Computed values

Compound & Space group & Case & Method & Remark & Total magnetic moment per atom [Bohr magnetons per atom] & lab value \\
\hline
ilmenite NiTiO3 & R-3 & +2% uniaxial strain along [0001] & mBJ & - & 0.40 & unstrained NiTiO3 (R-3): saturation moment per atom = 0.446 μB (in a saturating field, 1.5 K, pulsed-field magnetisation) \\
Ga$_{2}$NiRh$_{3}$ & P-3m1, no. 164 & -2% axial strain in the [1-100] direction & GGA-PBEsol & - & 0.16 & - \\
C$_{4}$H$_{12}$Br$_{2}$CuN$_{20}$ & P4nc, no. 104 & at the lattice parameters of C$_{4}$H$_{12}$Cl$_{2}$CuN$_{20}$ & HSE06+D3(BJ) & - & 0.03 & - \\
Mn5In & Cmmm & - & GGA-PBEsol & - & 0.54 & - \\
Ir$_{4}$FeSr$_{2}$Ge$_{3}$ & P-4m2, no. 115 & - & GGA-PBEsol & - & 0.32 & - \\
Ni$_{2}$Lu & Fd-3m, no. 227 & at the lattice parameters of ScNi$_{2}$ & r2SCAN+rVV10 & - & 0.00 & - \\
Ce2GeCl2 & P-3m1 & - & MS1 & - & 0.40 & - \\
MnNaCs$_{2}$H$_{6}$ & P-3m1, no. 164 & parallel spin alignment & GGA-PBEsol & - & 0.20 & - \\
FeCaOTe & P2$_{1}$/m, no. 11 & +2% (001) biaxial strain & TASK & - & 0.00 & - \\
L10 GaMn & P4/mmm, no. 123 & +3% axial strain in the [110] direction & OFR2 & not the ground state & 0.00 & - \\
cubic GaMn$_{3}$ & Fm-3m, no. 225 & P = 3 GPa & r²SCAN & doubtful: the cell isn't fully relaxed & 0.50 & GaMn3 (cubic D0_3, Fm-3m): saturation moment per atom = 0.133 μB (film, 300 K, on V-buffered MgO, possible atomic disorder) \\
TlCr & Fd-3m, no. 227 & - & WC & - & 0.00 & - \\
Bi$_{2}$MnO$_{6}$ & P-31m, no. 162 & - & DFT-LDA & not the ground state & 0.29 & - \\
VRbBr$_{3}$ & P6$_{3}$/mmc, no. 194 & - & GGA-PBEsol & - & 0.60 & - \\
Co$_{2}$Ta & C2/m, no. 12 & - & WC & - & 0.06 & - \\
Mn2Rh3Ge & P-3m1 & at 3 GPa & HSE & - & 1.58 & - \\
FeMnNbSc & P4$_{2}$/mmc, no. 131 & +4.5% (001) biaxial strain & MS-PBEl & - & 0.21 & - \\
WV$_{3}$S$_{6}$ & R3, no. 146 & at the lattice parameters of Nb$_{3}$WS$_{6}$ & r²SCAN & - & 0.40 & - \\
PtCoIrTi & F-43m, no. 216 & - & WC & - & 0.38 & - \\
Au$_{5}$Mn$_{3}$ & Cmmm, no. 65 & P = 6 GPa & r²SCAN & - & 1.64 & - \\
C14 Co$_{2}$Nb & - & - & r²SCAN & - & 1.26 & - \\
NiPd$_{3}$Fe$_{3}$Mn & Pmm2, no. 25 & +1.6% (001) biaxial strain & r²SCAN & - & 1.87 & - \\
Ni$_{2}$Co$_{2}$GeSi & P4mm, no. 99 & - & HSE & - & 0.56 & - \\
CoTiGe & P-62m, no. 189 & - & DFT-LDA & - & 0.00 & - \\
MnZn$_{2}$PN$_{4}$ & Amm2, no. 38 & - & DFT-LDA & - & 0.00 & - \\
URuGa5 & P4/mmm & +2.4% uniaxial strain along [001] & SOGGA & - & 0.00 & - \\
RuYbO$_{3}$ & Pnma, no. 62 & - & HSE & - & 0.40 & - \\
NiRu$_{4}$Co$_{5}$ & P3m1, no. 156 & - & MS-B86bl & - & 0.80 & - \\
Pd$_{5}$Co & R32, no. 155 & P = 6 GPa & rSCAN & - & 0.66 & - \\
PtCo5Al6 & Cmmm & - & r²SCAN & - & 0.20 & - \\
Co$_{3}$Fe$_{2}$Mn & C2/m, no. 12 & - & HSE & - & 2.47 & - \\
BaCuCrAs2 & I-4m2 & spins 120° spiral & WC & - & 0.00 & - \\